* LiLa2ZnTl2 intermetallic [P-6m2]: PBE average volume per atom 26.8 Å^3/atom
* RuNi5Cu2Al8 intermetallic [Cmmm]: PBEsol density 6.274 g/cm^3, average nearest-neighbor distance ⟨dNN⟩ 2.495 angstrom, cell parameter a 5.758 angstrom, b 8.231 angstrom, lattice parameter c 8.237 angstrom, mean Ru-site bond distance (CN = 14) 2.683 angstrom
* LaNi2Zn intermetallic [P63/mmc], +1.2% biaxial strain parallel to (0001): PBEsol computed VBM–CBM gap 0.00 eV
* hafnium carbide [P63/mmc]: PBEsol mean density of states in a window of roughly ±0.2 eV centred on EF 0.086 states/eV per atom, Hill-averaged shear modulus GH 75.08 GPa, modulus of elasticity (Hill average) 200.1 GPa, energy relative to the rock-salt phase 323.8 meV atom⁻¹ [observed: HfC (B1 NaCl, Fm-3m): Young's modulus 461 GPa (298 K); HfC (Fm-3m): shear modulus 195 GPa (room-temperature experiment of Brown et al. 1966)]
* VN [Fm-3m]: LDA average volume per atom 8.3 Å^3/atom [observed: volume 8.82 Å³/atom (293 K, diffraction)]
* SnPt2S6 [P-31m], +2% biaxial strain in the (0001) plane: PBE+D3(BJ) lowest Γ-point phonon frequency excluding acoustic modes (imaginary reported as negative) 81.45 1/cm
* Fe2Co3Pt3 intermetallic [P-4m2]: RPBE average volume per atom 13.4 Å^3/atom
* CuZnNI [R3m]: SevenNet-0 (machine-learned potential) lowest Γ-point phonon frequency excluding acoustic modes (imaginary reported as negative) -47.32 1/cm
* PbVCO [P3m1], keeping the PbSnCO lattice: LDA Fermi-level density of states 0.620 states/eV per atom, mean carrier speed at the Fermi energy 2.435 10⁵ m/s
* face-centered cubic tin: PBE+rVV10L Fermi-level density of states 0.545 states/eV per atom, mean carrier speed at the Fermi energy 14.77 10⁵ m/s, Hill-averaged shear modulus GH 5.76 GPa, modulus of elasticity (Hill average) 16.64 GPa, elastic modulus C11 50.85 GPa, elastic modulus C12 49.96 GPa [observed: Sn (I41/amd): shear modulus 17.2 GPa, Young's modulus 44.3 GPa (298 K)]
* PbFe2SnO6 [P4/mmm]: PBE density 7.716 g/cm^3, average nearest-neighbor distance ⟨dNN⟩ 2.081 angstrom, cell parameter a 3.858 angstrom, lattice parameter c 7.715 angstrom, mean Fe-site bond distance (CN = 6) 1.929 angstrom
* praseodymium cadmium carbide (Pr3CdC) [Pm-3m]: PBE cell parameter a 5.049 angstrom, density 7.059 g/cm^3, average nearest-neighbor distance ⟨dNN⟩ 2.734 angstrom
* Ca2MnP2O9 [C2/c]: PBE+U average volume per atom 11.4 Å^3/atom
* Zr2GeSiO8 [I-4], uniaxial strain ε = -2.4% along [001]: PBEsol electron effective mass m* 1.71 m_e
* arsenic trioxide [P-3m1]: PBEsol density 5.744 g/cm^3, average nearest-neighbor distance ⟨dNN⟩ 2.128 angstrom, cell parameter a 3.515 angstrom, lattice parameter c 5.346 angstrom, mean As-site bond distance (CN = 7) 2.245 angstrom [observed: As2O3 (amorphous): density 3738 kg/m³ (298 K)]
* high cristobalite (silica), uniaxially strained by +3.6% along [001], zero transverse strain: GLLB-SC electron effective mass m* 0.61 m_e [observed: SiO2 (amorphous): electron mass 0.5 m_e (film, tunnelling effective mass, thermally grown thin oxide, Fowler-Nordheim tunnelling)]
* indium gallium arsenide (InGa2As3) [C2221]: GFN1-xTB (tight binding) energy difference ΔE with respect to the I-4m2 ordered configuration -18.27 meV atom⁻¹
* cobalt nickel silicide (Co3NiSi4) [R3]: MACE-MPA-0 (machine-learned potential) average volume per atom 10.8 Å^3/atom
* SnSSe, 2D sheet: RPBE (remark: doubtful) EA 5.36 eV
* VFe intermetallic [Pm-3m], -1.5% biaxial strain parallel to (001): PBEsol density 7.824 g/cm^3, average nearest-neighbor distance ⟨dNN⟩ 2.452 angstrom, distance from iron to the closest atom in its first coordination shell 2.452 angstrom, largest Fe–ligand distance in the first coordination shell 2.452 angstrom, strain perpendicular to the (001) plane 2.161 %
* yttrium tantalate [P-4m2]: HSE06@PBE computed VBM–CBM gap 4.38 eV [observed: YTaO4 (phase not stated): optical gap 5.0 eV (luminescence excitation spectrum)]
* 3C-SiC [F-43m]: PBE energy per atom referenced to the R3m structure 0.48 meV atom⁻¹
* yttrium orthoaluminate [R32]: PBEsol Hill-averaged shear modulus GH 78.45 GPa, modulus of elasticity (Hill average) 205.8 GPa, elastic modulus C11 323.7 GPa, elastic modulus C12 154.6 GPa, elastic modulus C13 122.7 GPa
* tungsten trioxide [Pm-3m], under biaxial strain of +1.5% in the (001) plane, other dimensions fixed: PBE strain-induced change in total energy 11.93 meV atom⁻¹, average in-plane stress (tensile positive) 8.937 GPa
* Ga3AlAs4 [Pm], +1% biaxial strain in the (001) plane: GFN1-xTB (tight binding) strain-induced change in total energy 1.813 meV atom⁻¹, average in-plane stress (tensile positive) 1.145 GPa
* Rh [Fm-3m]: r2SCAN elastic modulus C44 196.7 GPa [observed: C44 184 GPa (fcc, 300 K)]
* Na3Pb2 intermetallic [C2/m], +1.5% shear, axes [001] and [010]: PBE computed VBM–CBM gap 0.00 eV
* molybdenum trichloride, 2D sheet: rSCAN (remark: not the ground state) max. atomic spin moment ms 0.805 Bohr magnetons
* indium gallium aluminum phosphide (InGa2AlP4) [Amm2]: HSE06@PBE computed VBM–CBM gap 1.88 eV
* rock salt tin antimonide, uniaxial strain ε = -1% along [111]: optB86b-vdW computed VBM–CBM gap 0.00 eV [observed: unstrained SnSb (phase not stated): band gap 0 eV (a metal, no gap)]
* Cd5ZnSSe5 [Cm], uniaxial strain ε = +2.4% along [010]: PET-OMat-S (machine-learned potential) strain-induced change in total energy 2.288 meV atom⁻¹, σ (uniaxial, tension positive) 1.095 GPa
* gallium phosphide [P-6m2]: PBE mean density of states in a window of roughly ±0.2 eV centred on EF 0.419 states/eV per atom, mean carrier speed at the Fermi energy 10.21 10⁵ m/s, ΔE relative to the ZB phase 539.2 meV atom⁻¹